Calculated properties

Ti6Cr7 [R-3m]
functional: r²SCAN-L
remark: doubtful: it includes the strain energy of another functional's geometry
E_form: 0.01 eV per atom

Zr3GeO8 [I-42m], at a pressure of 3 GPa
functional: rigid-ion Morse (force field)
mean atomic volume: 10.9 Å³/atom
experiment: Zr3GeO8 (I-42m) at ambient pressure: volume = 10.91 Å³/atom (diffraction)

In5AlP6 [Pm], ε_biax = +2.25% in the (010) plane
functional: hybrid DFT (HSE06)
conduction-band effective mass: 0.10 m0

TaSe2 [R-3m]
functional: r²SCAN+D3(BJ)
a-axis lattice constant: 3.481 Å
c-axis length: 19.22 Å
density: 8.369 g/cc
average nearest-neighbor distance ⟨dNN⟩: 2.592 Å
shortest bond length from Ta to its first coordination sphere: 2.592 Å
longest center-to-vertex distance in the Ta coordination polyhedron: 2.592 Å
experiment: a = 3.428, c = 19.1 Å (3R, phase reported at Ta excess x 0.03-0.25), density = 8.593 g/cm³ (CdCl2 type, powder, X-ray density)

Ca3NbAu4 [P4/mmm]
functional: DFT-PBEsol
bulk modulus: 75 GPa

NaBaHfNbO6 [F-43m]
functional: DFT-PBEsol
mean atomic volume: 13.3 Å³/atom

Nb4Fe2NiPtSn4 [I-4]
functional: DFT (LDA)
remark: doubtful: it includes the strain energy of another functional's geometry
E_form: -0.34 eV per atom

Sr3MgFe2O9 [P-3m1]
functional: DFT (r2SCAN)
conduction-band effective mass: 0.59 m0

tetragonal SiS2 [I-42d], at 1.5 GPa
functional: hybrid DFT (HSE06)
change in cell volume: -4.953 %

P8S9 [R-3m]
functional: r²SCAN+D3(BJ)
calculated band gap: 0.33 eV

Cs3RhF6 [C2/m], ε_[010] = -2%, uniaxial
functional: B3PW91
calculated minimum direct band gap: 4.816 eV

Ti5Pt3 [P4/mmm]
functional: DFT-PBEsol
E_form: -0.72 eV per atom